| Compound | Symmetry | System | measured | Theory | Result |
|---|---|---|---|---|---|
| Si-wadeite (K$_2$Si$_4$O$_9$) | - | - | volume 12.00 Å³/atom (diffraction) | DFT (PBEsol) | volume 12.1 Å³ per atom |
| InVO$_4$ | Cmcm | - | volume 13.53 Å³/atom (diffraction) | B3LYP | volume 14.1 Å³ per atom |
| cubic Laves phase GdRh$_2$ | - | - | formation enthalpy -196.2 kJ/mol (powder, direct synthesis calorimetry) | B3LYP | energy of formation -0.89 eV per atom |
| B$_2$S$_3$-I | - | - | formation enthalpy -252.3 kJ/mol (monoclinic, 298 K) | LAK | energy of formation -0.52 eV per atom |
| Tl2TeI6 | P21/c | - | volume 40.12 Å³/atom (diffraction) | vdW-DF2 | volume 46.2 Å³ per atom |
| orthorhombic Ag$_2$CrO$_4$ | - | - | a = 10.063, b = 7.029, c = 5.54 Å (diffraction, on the paper's own axes) | DFT (r2SCAN) | lattice constant a 10.028 Å; lattice constant b 6.942 Å; lattice constant c 5.510 Å |
| KAg$_{11}$V$_4$O$_{16}$ | Pbca | - | - | r2SCANh | calculated band gap 1.97 eV |
| GdScS3 | Pnma | - | a = 7.036, b = 9.457, c = 6.383 Å (diffraction, on the paper's own axes) | DFT (PBEsol) | lattice constant a 7.012 Å; lattice constant b 9.373 Å; lattice constant c 6.304 Å |
| spinel CdFe$_2$O$_4$ | Fd$\bar{3}$m | - | - | r2SCAN+U | volume 11.9 Å³ per atom |
| pyrite-type NiS$_2$ | Pa$\bar{3}$ | - | a = 5.687 Å | MS2 | lattice constant a 5.692 Å |
| RbInS$_2$ | C2/c | on the r2SCAN+rVV10 structure | - | DD-r2SCANH with spin-orbit coupling | calculated least direct gap 4.21 eV |
| Ba$_5$(BO$_3$)$_3$F | Pnma | - | optical gap 5.3 eV (orthorhombic, Sr5(BO3)3F type, single crystal, 300 K, optical absorption) | BEEF-vdW | calculated band gap 4.11 eV |